DFT results

SrCaHf2O6 (Pmm2) by PBEsol -> lattice parameter a 4.071 Å, lattice parameter b 5.743 Å, c 5.852 Å, ρ_calc 7.048 g/cm³, mean nearest-neighbor separation 2.112 Å
In3GaSe3S (P3m1), +0.8% uniaxial strain along [11-20] by PBE+D3(BJ) -> lattice parameter a 3.927 Å, c 16.29 Å, ρ_calc 5.186 g/cm³, mean nearest-neighbor separation 2.584 Å, shortest Ga–neighbor distance in the first coordination shell 2.523 Å, maximum first-shell Ga–neighbour separation r_max 2.625 Å
BiSb3SeTe5 (R3m) by PBE+D3(BJ) -> lattice parameter a 4.263 Å, c 59.18 Å, ρ_calc 6.906 g/cm³, mean nearest-neighbor separation 3.008 Å, shortest Bi–neighbor distance in the first coordination shell 3.042 Å, maximum first-shell Bi–neighbour separation r_max 3.246 Å
TiNiAl2 (Pmc2_1), under biaxial strain of +2% in the (100) plane by PBEsol -> lattice parameter a 4.252 Å, lattice parameter b 5.553 Å, c 4.887 Å, ρ_calc 4.620 g/cm³, mean nearest-neighbor separation 2.625 Å, shortest Al–neighbor distance in the first coordination shell 2.604 Å
SrMg2As2 (P-3m1) by PBE -> lattice parameter a 4.443 Å, c 7.447 Å, ρ_calc 3.731 g/cm³, mean nearest-neighbor separation 2.799 Å
SnSi2O6 (C2), under 9 GPa by PBE -> lattice parameter a 8.477 Å, lattice parameter b 4.616 Å, c 5.548 Å, ρ_calc 4.146 g/cm³, mean nearest-neighbor separation 1.658 Å, shortest Si–neighbor distance in the first coordination shell 1.613 Å
ZrNiAl (P-62m), under biaxial strain of -1.5% in the (0001) plane by PBEsol -> lattice parameter a 6.712 Å, c 3.581 Å, ρ_calc 6.308 g/cm³, mean nearest-neighbor separation 2.558 Å, shortest Ni–neighbor distance in the first coordination shell 2.440 Å, maximum first-shell Ni–neighbour separation r_max 2.704 Å [experiment: unstrained ZrNiAl (P-62m): a = 6.915 Å (X-ray diffraction)]
ZrTi3N4 (P4/mmm) by PBEsol -> lattice parameter a 3.057 Å, c 8.601 Å, ρ_calc 6.009 g/cm³, mean nearest-neighbor separation 2.088 Å
PdCo5 (P-6m2), under biaxial strain of -1.2% in the (11-20) plane by PBE -> lattice parameter a 2.554 Å, c 12.15 Å, ρ_calc 9.591 g/cm³, mean nearest-neighbor separation 2.451 Å, shortest Pd–neighbor distance in the first coordination shell 2.554 Å, maximum first-shell Pd–neighbour separation r_max 2.649 Å
YNi5 (P6/mmm) by PBEsol -> lattice parameter a 4.809 Å, c 3.902 Å, ρ_calc 8.127 g/cm³, mean nearest-neighbor separation 2.458 Å [experiment: a = 4.893, c = 3.975 Å (hexagonal), density = 7.76 g/cm³ (CaCu5 type, X-ray density from lattice constants)]
anti-CdCl2-type Cs2O (R-3m), under 4 GPa by r2SCAN -> lattice parameter a 3.999 Å, c 18.41 Å, ρ_calc 5.508 g/cm³, mean nearest-neighbor separation 2.767 Å, shortest Cs–neighbor distance in the first coordination shell 2.767 Å, maximum first-shell Cs–neighbour separation r_max 2.767 Å [experiment: Cs2O (R-3m) at ambient pressure: a = 4.256, c = 18.99 Å (X-ray powder diffraction); Cs2O (hexagonal, R-3m) at ambient pressure: density = 4.65 g/cm³ (298 K)]
InGaPAs (Cm), under biaxial strain of -0.75% in the (001) plane by PBE -> lattice parameter a 13.59 Å, lattice parameter b 4.095 Å, c 7.214 Å, ρ_calc 4.871 g/cm³, mean nearest-neighbor separation 2.464 Å, shortest As–neighbor distance in the first coordination shell 2.454 Å